* Sr₃AlO [Pm-3m, #221]: HSE06 cell volume per atom 27.8 Å3/atom
* InCu₂Sn₄ [R-3m, #166], +1% biaxial strain in the (11-20) plane: r2SCAN (remark: without LO-TO splitting) ω_max(Γ) 153 cm^-1
* Sr₂AgAuAsPO₈ [Amm2, #38]: PBEsol cell volume per atom 14.5 Å3/atom
* W2O2I3Br5 [P1]: LDA (remark: doubtful: it includes the strain energy of another functional's geometry) E_f -1.17 eV per atom
* niobium(IV) selenide (NbSe₂) [C2/m, #12]: HLE17 DOS near E_F (about ±0.4 eV) 0.598 states/eV per atom
* LaAu5 [F-43m]: PBEsol E_f -0.50 eV per atom
* Sr₂CdIn₃ [Cm, #8]: PBEsol E_f -0.48 eV per atom
* SrCa2Zn2Ga2 [R-3m]: PBEsol incompressibility 35 GPa
* TiV₂Si₂ [P4/mbm, #127]: SCAN theoretical electronic band gap 0.00 eV
* dhcp palladium, -0.8% uniaxial strain along [11-20]: MEAM (force field) cell volume per atom 14.7 Å3/atom [expt.: unstrained Pd (Fm-3m): volume = 14.75 Å³/atom (diffraction)]
* chalcopyrite silver gallium disulfide: HSE06 theoretical direct gap E_g,dir 2.281 eV [expt.: band gap = 2.7 eV (77 K, photoluminescence excitation)]
* CaPtBr6 [R-3]: PET-OMat-S (machine-learned potential) lowest ω_opt(Γ) (< 0 if imaginary) 57.11 cm^-1